Simulation summary

α-Al2O3 (R-3c)
functional: r²SCAN0
K0: 273 GPa
measured: bulk modulus = 250 GPa (corundum)

trigonal Se (P3221), on the r2SCAN+rVV10 structure
functional: r²SCAN
remark: of the electrons alone, at long wavelengths
refractive index: 3.28
refractive index anisotropy (Δn): 0.777
measured: refractive index = 3 (trigonal, middle principal value), size of the birefringence = 1.04 (trigonal)

CTGS (calcium tantalum gallium silicate)
functional: DFT-LDA
formation enthalpy: -3.0 eV/atom

Rb(H2SeO3)(HSeO3) (#19)
functional: optB88-vdW
unit-cell parameter a: 5.922 Å
unit cell dimension b: 6.215 Å
unit cell dimension c: 17.794 Å
measured: a = 5.919, b = 6.252, c = 17.951 Å (diffraction, on the paper's own axes)

LaOs4Sb12 (#204)
functional: GGA-PBEsol
net magnetization: 0.0 Bohr magnetons per atom

cadmium dichloride (#166)
functional: r²SCAN0
remark: the highest polar mode's
TO phonon wavenumber at the Brillouin zone centre: 209 cm-1

calcite-type iron(II) carbonate
functional: revPBE+D3
remark: D3 may have made this false
formation enthalpy: -1.2 eV/atom
measured: formation enthalpy = -740.6 kJ/mol (298 K)

AlB2-type tantalum diboride
functional: r²SCAN0
V/N: 9 Å³/atom
measured: volume = 8.81 Å³/atom (diffraction)

cubic boron monophosphide
functional: vdW-DF2
elastic stiffness coefficient c33: 326 GPa
elastic stiffness coefficient c44: 176 GPa
elastic stiffness coefficient c66: 176 GPa
measured: C44 = 160 GPa (zincblende, 298 K, Brillouin scattering)

chromium dichloride (#58)
functional: B3LYP
unit-cell parameter a: 6.717 Å
unit cell dimension b: 7.206 Å
unit cell dimension c: 3.492 Å
measured: a = 6.624, b = 5.974, c = 3.488 Å (X-ray powder diffraction, on the paper's own axes)

cubic perovskite thallium manganese trichloride (#221)
functional: vdW-DF3-opt2
elastic stiffness coefficient c33: 67.8 GPa
elastic stiffness coefficient c44: 18.0 GPa
elastic stiffness coefficient c66: 18.0 GPa

magnesite (MgCO3) (R-3c)
functional: BEEF-vdW, Reuss's bound, as under hydrostatic pressure
K0: 96 GPa
measured: bulk modulus = 112.34 GPa (magnesite, 298 K)

Zr3Al (#221)
functional: BLYP
spin moment per Zr atom: 0.00 μ_B

LaIn3 (#221)
functional: PBE0
formation enthalpy: -0.6 eV/atom
measured: formation enthalpy = -49.94 kcal/mol (AuCu3 type, 298 K, DTA)

triclinic ruthenium tetraphosphide, using the r²SCAN-relaxed structure
functional: evGW0
theoretical band gap Eg: 1.7 eV
measured: band gap = 0.64 eV (h, triclinic, powder, 400 to 550 K, thermal gap, twice the resistivity activation energy, resistivity vs temperature)

orthorhombic lithium gallium disulfide
functional: BLYP
theoretical band gap Eg: 2.7 eV
measured: band gap = 4.15 eV

rutile ruthenia
functional: vdW-DF-cx
remark: without LO-TO splitting
highest phonon wavenumber at q = 0 (without LO–TO splitting): 713 cm-1
measured: highest zone-centre phonon = 716 cm⁻¹ (rutile, single crystal, B2g, highest of Raman-active modes only, Raman scattering)

monoclinic lithium zirconium oxide
functional: BLYP
unit-cell parameter a: 5.637 Å
unit cell dimension b: 9.081 Å
unit cell dimension c: 5.593 Å
β: 114.97 deg
measured: a = 5.422, b = 9.022, c = 5.419 Å (neutron powder diffraction, on the paper's own axes)

perovskite RbMnF3 (Pm-3m)
functional: BLYP
optical permittivity ε_opt: 2.62
measured: electronic permittivity = 2.09 (single crystal, infrared reflectivity at room temperature)

CsGeB3O7 (#33)
functional: r²SCAN+rVV10
formation enthalpy: -2.4 eV/atom

BiCu3O2(SeO3)2Cl (Pmmn)
functional: PBE0
V/N: 15 Å³/atom
measured: volume = 14.73 Å³/atom (diffraction)

Eu3Sb4S9 (Pnma)
functional: BLYP
remark: it relaxed far from the starting structure
V/N: 28 Å³/atom
measured: volume = 24.77 Å³/atom (diffraction)

MnBr2 (P-3m1)
functional: DFT-LDA
V/N: 24 Å³/atom

pyrite-type MnSe2 (Pa-3)
functional: revTPSS
V/N: 21 Å³/atom
measured: volume = 22.02 Å³/atom (diffraction)

ilmenite-type manganese metatitanate
functional: BLYP
remark: without LO-TO splitting
highest phonon wavenumber at q = 0 (without LO–TO splitting): 615 cm-1
measured: highest zone-centre phonon = 684 cm⁻¹ (ilmenite, ceramic, 300 K, Raman spectroscopy)

trithorium tetranitride (#166), using the r²SCAN-relaxed structure
functional: RPA
formation enthalpy: -1.6 eV/atom
measured: formation enthalpy = -1305.4 kJ/mol (hexagonal, 298 K)

zinc-blende AlAs (F-43m), on the r2SCAN structure
functional: G0W0 from r²SCAN
theoretical band gap Eg: 2.4 eV
measured: band gap = 2.15 eV (zincblende, 298 K)

BaMn2P2 (#139)
functional: r²SCAN+rVV10
longitudinal acoustic velocity (vL): 4.71 km s⁻¹
transverse sound velocity: 2.80 km s⁻¹
Debye temperature: 333 K
measured: Debye temperature = 348 K (ThCr2Si2-type tetragonal, single crystal, calorimetric, low-temperature heat capacity)

zinc-blende copper monochloride (#216)
functional: optB86b-vdW
formation enthalpy: -0.5 eV/atom
measured: formation enthalpy = -136.4 kJ/mol, or -0.7068 eV/atom (298 K)

dicesium chromate (#62)
functional: BLYP
V/N: 24 Å³/atom
measured: volume = 20.71 Å³/atom (diffraction)

delta-aluminium oxide hydroxide (#31)
functional: BLYP, Reuss's bound, as under hydrostatic pressure
K0: 104 GPa
measured: bulk modulus = 162.9 GPa (single crystal, Brillouin scattering)

Cr23C6 (#225)
functional: rVV10
spin moment per Cr atom: 0.00 μ_B